Computed values

SbOF (P2<sub>1</sub>/c) by r2SCAN+D4 → volume 16.1 A^3/atom [lab value: SbOF (Pnma): volume = 16.62 Å³/atom (diffraction)]
TlAgO2 (R-3m) by r2SCAN+rVV10 → width of the hyperbolic energy window 0.00 eV, chroma √(a*² + b*²) 1, CIELAB lightness 54, redness (a*) -1, CIELAB b* 0.00, planar-surface α<sub>s</sub> 81 %
ZrCuGa<sub>2</sub> (P4/mmm) by r²SCAN → resistivity ρ at 300 K 17.4 μΩ·cm
GaTeI (P-3m1) by r2SCAN+D4 → electron band mass 0.29 m_0